When AgCdPO4 (space group No. 82) is calculated with evGW0@r2SCAN, the calculated E_gap is 4.0 eV.

When BaAlIn3 intermetallic (space group No. 107) is calculated with WC, the calculated E_gap is 0.0 eV.

We ran HLE16 on ε-Bi2O3 (space group No. 56) ((100) in-plane biaxial strain of +3%) and found that its calculated E_gap is 3.5 eV. As measured, Bi2O3 (phase not stated) has a band gap of 2.8 eV (n-type electrode).

We ran GW (G₀W₀@PBE) on zinc-blende ZnS (space group No. 216) and found that its calculated E_gap is 3.4 eV. When ZnS (F-43m) is measured, the band gap is 3.68 eV (cubic, 298 K).

When HfZr2PbO8 (space group I-42m) (at 10 GPa) is calculated with DFT (LDA), the calculated E_gap is 2.3 eV.

We ran DFT-r2SCAN on ordered HgSe0.25Te0.75 (space group No. 160) and found that its calculated E_gap is 0.0 eV.

We ran DFT-HSE06 on CdZn5S4Se2 (space group No. 156) (pressure: 2 GPa) and found that its calculated E_gap is 2.6 eV.

When Ba2VS2Se2 (space group I4/mmm) (on the lattice of Ba2TaS2Se2) is calculated with DFT-HSE06, the calculated E_gap is 0.0 eV.

When Sr3MoO6 (space group C2/m) (on the lattice of Ba3MoO6) is calculated with DD-RSH-CAM, the calculated E_gap is 4.7 eV.

We ran DFT-r2SCAN on AsNO (space group No. 24) and found that its calculated E_gap is 2.8 eV.

We ran r2SCAN-L on Fe2NiGa intermetallic (space group No. 216) (lattice parameters set to Fe2NiSi values) and found that its calculated E_gap is 0.0 eV.

We ran DFT-HSE06 on CaO (space group P42/mnm) and found that its calculated E_gap is 4.5 eV. Experiment gives CaO (Fm-3m) a band gap of 6.9 eV (direct, optical).

When ordered InP0.8As0.2 (space group No. 44) is calculated with DFT-HSE06, the calculated E_gap is 1.2 eV.

When BaSrScNbO6 (space group Cm) (+1% biaxial strain in the (001) plane) is calculated with r2SCAN+D3(BJ)-ATM, the calculated E_gap is 3.3 eV.

When NbCoNiAl intermetallic (space group No. 216) is calculated with DFT-HSE06, the calculated E_gap is 0.0 eV.

When tantalum ruthenium nitride (TaRuN2) (space group No. 150) is calculated with WC, the calculated E_gap is 0.0 eV.

When MgPb2SnSeS3 (space group Pm) is calculated with DFT-PBEsol, the calculated E_gap is 0.0 eV.

When Cu2ZnSiS4 (space group Pmn21) (+0.75% biaxial strain in the (001) plane) is calculated with TM, the calculated E_gap is 1.4 eV. Experiment gives unstrained Cu2ZnSiS4 (wurtz-stannite, Pmn21) a band gap of 2.97 eV (300 K, indirect).

We ran mBEEF on HfTaGe (space group Fmmm) and found that its calculated E_gap is 0.0 eV.

When strontium aluminum hydride (SrAl2H2) (space group No. 164) (lattice parameters set to SrGa2H2 values) is calculated with DFT-HSE06, the calculated E_gap is 0.0 eV.

When ordered AlAs0.25Sb0.75 (space group No. 38) is calculated with DFT-HSE06, the calculated E_gap is 1.2 eV.

We ran rev-vdW-DF2 on Zn4AuCu intermetallic (space group No. 123) and found that its calculated E_gap is 0.0 eV.

When Cd2ZnSe3 (space group P3m1) is calculated with GLLB-SC, the calculated E_gap is 1.4 eV. As measured, Cd2ZnSe3 (alloy, P63mc) has a band gap of 1.99 eV (295 K, photoluminescence).

When Ba3P2O2S6 (space group No. 164) is calculated with HSE03, the calculated E_gap is 2.9 eV.